Computed values

- tetragonal Hf<sub>8</sub>NiPd (space group P4/mmm), uniaxially strained by +1% along [110]: r²SCAN mean strain normal to the load axis -0.368 %
- rhombohedral Zr<sub>4</sub>SiN<sub>5</sub> (space group R-3m): PET-OMAD-S (machine-learned potential) elastic stiffness c44 174.3 GPa, polycrystalline Poisson's ratio ν (Hill average) 0.270, longitudinal sound velocity v<sub>l</sub> (polycrystalline) 7.769 km/s, v<sub>t</sub> (polycrystal) 4.360 km/s, Θ<sub>D</sub> (elastic) 649.9 K
- eta-AuSn4 (space group Ccce), +3% uniaxial strain along [010]: r²SCAN volume 25.8 A^3/atom; vs experimental value: unstrained AuSn4 (Aea2): volume = 24.84 Å³/atom (diffraction)
- ReWZr2S8 (space group P3m1): GFN1-xTB (tight binding) (remark: doubtful: it relaxed to a cell whose proportions differ from the given one's by over 8%) volume 19.1 A^3/atom
- rhombohedral Hf<sub>2</sub>V<sub>3</sub>Rh (space group R-3m), -0.5% equibiaxial strain in (0001): r2SCAN+SOC electronic density of states near the Fermi level (within about 0.2 eV) 0.595 states/eV per atom, strain energy E<sub>s</sub> 0.678 meV atom⁻¹, mean in-plane normal stress in the tension-positive convention -1.229 GPa
- Pt3Ni4Cu (space group I4/mmm): PET-OMat-S (machine-learned potential) K<sub>0</sub> 201 GPa
- PuSe2 (space group P4/nmm), +1.5% biaxial strain in the (001) plane, other dimensions held: MACE-MPA-0 (machine-learned potential) strain energy E<sub>s</sub> 5.610 meV atom⁻¹, mean in-plane normal stress in the tension-positive convention 2.495 GPa
- rhombohedral H<sub>4</sub>MnSb<sub>3</sub>NS<sub>6</sub> (space group R3): PBEsol minimum optical phonon frequency ω<sub>min</sub> at the Γ point (imaginary modes negative) 70.71 1/cm
- orthorhombic Cs<sub>2</sub>Li<sub>2</sub>NiPdSe<sub>4</sub> (space group Pmm2): r2SCAN+rVV10 volume 28.8 A^3/atom
- tetragonal Bi<sub>4</sub>Ti<sub>3</sub>O<sub>12</sub>: rev-vdW-DF2 (remark: doubtful: two programs disagree under rev-vdW-DF2) CBM effective mass 0.59 m0
- monoclinic ordered NbMo<sub>2.5</sub>W<sub>2.5</sub> (space group P2/c), +0.5% equibiaxial strain in (001): HISS computed E<sub>gap</sub> 0.00 eV
- Zr2Co2Cu (space group C2/c): PET-OMat-S (machine-learned potential) (remark: without LO-TO splitting) highest-frequency Γ mode without LO–TO splitting 268 1/cm
- rock-salt CdO, +2% equibiaxial strain in (001): PET-MAD-S 1.6 (machine-learned potential) volume 13.3 A^3/atom; vs experimental value: unstrained CdO (Fm-3m): volume = 12.95 Å³/atom (diffraction)
- trigonal ZrSn<sub>2</sub>S<sub>6</sub> (space group P-3m1), cell parameters taken from ZrSn<sub>2</sub>Se<sub>6</sub>: r2SCAN+D3(BJ) elastic stiffness c33 3.99 GPa, elastic stiffness c44 5.57 GPa, polycrystalline Poisson's ratio ν (Hill average) 0.126
- TaV2Ni6Hg3 (space group Cmmm): BEEF-vdW electronic density of states near the Fermi level (within about 0.4 eV) 0.997 states/eV per atom
- HfZrTaS<sub>6</sub>, ultrathin sheet, both in-plane lattice constants changed by -1.2%: HSE06 electronic density of states near the Fermi level (within about 0.2 eV) 0.210 states/eV per atom
- anti-CdCl2-type Cs<sub>2</sub>O, +3% equibiaxial strain in (0001): LDA strain energy E<sub>s</sub> 5.975 meV atom⁻¹, mean in-plane normal stress in the tension-positive convention 0.984 GPa
- monoclinic Nb<sub>8</sub>Ni<sub>3</sub>Ru (space group C2/m): PBEsol volume 15.4 A^3/atom
- Ba2CuOsO6 (space group I4/m), -4.5% biaxial strain in the (001) plane: PBEsol magnetic moment per atom 0.12 μB per atom
- orthorhombic ScLiAlSn (space group Pmmm), cell parameters taken from ScAgAlSn: HSE12s v<sub>t</sub> (polycrystal) 3.426 km/s, Θ<sub>D</sub> (elastic) 416.2 K
- tetragonal AlGaS<sub>2</sub>Te (space group P4<sub>3</sub>): WC (remark: doubtful: it includes the strain energy of another functional's geometry) ΔH<sub>f</sub> -0.74 eV per atom
- rhombohedral Al<sub>7</sub>PAs<sub>2</sub>Sb<sub>4</sub> (space group R3m), 4 GPa: r²SCAN CBM effective mass 0.35 m0
- MnF2 (space group I4/mmm): TM magnetic moment per atom 0.00 μB per atom
- cubic Nb<sub>7</sub>Ru (space group Im-3m), uniaxially strained by +3% along [001]: r²SCAN computed E<sub>gap</sub> 0.00 eV
- orthorhombic Cu<sub>2</sub>CrSe<sub>4</sub> (space group Ama2): mBEEF electronic density of states near the Fermi level (within about 0.4 eV) 0.553 states/eV per atom, spin polarization near the Fermi level 30.87 %, maximum local spin moment 2.273 Bohr magnetons
- SiGeS4 (space group P-3m1): r2SCAN+rVV10 volume 19.0 A^3/atom
- orthorhombic Hf<sub>2</sub>Zr<sub>4</sub>FeSn<sub>2</sub> (space group Amm2): MACE-MPA-0 (machine-learned potential) (remark: doubtful: it relaxed to a cell whose proportions differ from the given one's by over 8%) ΔH<sub>f</sub> -0.38 eV per atom
- orthorhombic AlBiTe (space group Pnma), cell parameters taken from InBiTe: PBEsol mean NN distance 2.735 angstrom, mean distance d<sub>avg</sub> of the 4 nearest atoms from the Al site 2.755 angstrom
- orthorhombic Hf<sub>2</sub>FeSi (space group Cmcm): TM electronic density of states near the Fermi level (within about 0.2 eV) 0.453 states/eV per atom, spin polarization near the Fermi level 15.43 %, maximum local spin moment 0.837 Bohr magnetons
- orthorhombic TiTaMo<sub>4</sub> (space group Cmmm): EAM (force field) minimum optical phonon frequency ω<sub>min</sub> at the Γ point (imaginary modes negative) 119.3 1/cm
- rhombohedral ZrTiPd<sub>2</sub>Si<sub>2</sub> (space group R3m), +0.8% equibiaxial strain in (11-20): PBEsol strong-absorption onset (α = 10 μm⁻¹) 1.501 eV, reflectance at 589 nm 59.54 %, n(589 nm) 5.272, absorption index k at 589 nm 3.575, n(193 nm) 1.370, absorption index k at 193 nm 2.706
- YNi4SnAl2 (space group R-3m): optB88-vdW electronic density of states near the Fermi level (within about 0.2 eV) 0.655 states/eV per atom